Computed values

Nb₂WCo₉ (R3m) was studied in PET-OMat-S (machine-learned potential), where its Voigt–Reuss–Hill shear modulus equals 117.4 GPa, its modulus of elasticity (Hill average) equals 299.4 GPa, its C11 equals 393.4 GPa, its C12 equals 155.8 GPa, its C13 equals 121.1 GPa and its C33 equals 415.8 GPa.

InGa2AuSb4 (Pm) was studied in DFT-PBE, where its lattice parameter a equals 7.585 Å, its unit cell dimension b equals 4.460 Å, its c equals 7.831 Å, its density ρ equals 6.187 g/cc, its ⟨dNN⟩ equals 2.712 Å and its mean separation ⟨d⟩ between gold and its 4 closest neighbors equals 2.699 Å.

Within DFT-PBE, Cd_Mg in Mg₃Sc (Pm3̄m) (site fraction 1/24) (remark: doubtful: it includes the strain energy of another functional's geometry) is found to have an energy of substitution of -0.22 eV.

Experimentally, CdTe (F-43m) has a volume of 34.01 Å³/atom (diffraction). zincblende CdTe was studied in DFT-PBE, where its mean atomic volume equals 36.2 Å³ per atom.

Within DFT-PBE, the (112̄0) ZnSiN₂ surface (P3m1) (7.6 Å thick layer) is found to have an EA of 4.06 eV.

Within DFT-PBE, the (001) surface of C54 TiSi2 (Fddd) (8.5 Å film) is found to have a density of states within about 0.2 eV of the Fermi energy of 0.781 states/eV per atom.

Experiment gives MgO (Fm-3m) an ionisation energy of 6.7 eV (MIES). Within AM05, the (110) zincblende MgO surface (9.8 Å thick layer) is found to have an ionization potential (IP) of 5.23 eV.

Within HSE06@PBE, the (100) HfZrO₄ surface (P2₁) (5.0 Å thick layer) is found to have a theoretical VBM–CBM gap of 5.14 eV.

Within DFT (LDA), the (010) surface of Hf2V2CN3 (C2/m) (4.6 Å film) is found to have a work function φ of 3.65 eV.

Within DFT-PBEsol, Al_As× (site 3 of 6) in InGa₄AlAs₆ (P3m1) (pure-element reservoirs, 36-atom supercell) is found to have a defect formation energy of 2.35 eV.

Within DFT-PBEsol, Pt₃Ni₅Si₄ (P3m1) is found to have a formation energy from the elements of -0.57 eV atom⁻¹.

Within PBE+D3(BJ), ZrTiSe₄ (P2/m) is found to have a lattice parameter a of 5.926 Å, a unit cell dimension b of 3.613 Å, a c of 6.265 Å, a density ρ of 5.633 g/cc, a ⟨dNN⟩ of 2.585 Å and a β angle of the conventional unit cell of 90.09 °.

A neutral Se vacancy (site 5 of 7) in Nb4Se7Te (P3m1) (36-atom cell) was studied in PW91 (remark: doubtful), where its density of states within about 0.4 eV of the Fermi energy equals 0.709 states/eV per atom.

N_S (site 5 of 7) in Mo₄S₇Se (P3m1) (14.3% N-doped) was studied in PBE+D3(BJ), where its lattice parameter a equals 3.135 Å, its c equals 23.68 Å, its average distance from the dopant site to its 3 nearest neighbors equals 2.046 Å and its ΔV_atom/V_atom equals -4.403 %.

P_S in NbWS₂Se₂ (P6̄m2) (site fraction 1/8) was studied in GFN1-xTB (tight binding), where its density of states within about 0.4 eV of the Fermi energy equals 0.655 states/eV per atom.

Ga_Ge in Ge₃Si₃N₈ (P6̄) (site fraction 1/6) was studied in revPBE (remark: doubtful: the moment doesn't fit the electron count, so bands are partly filled on this k-mesh), where its cell spin magnetic moment equals 0.852 μ_B and its highest spin moment of any atom equals 0.231 μ_B.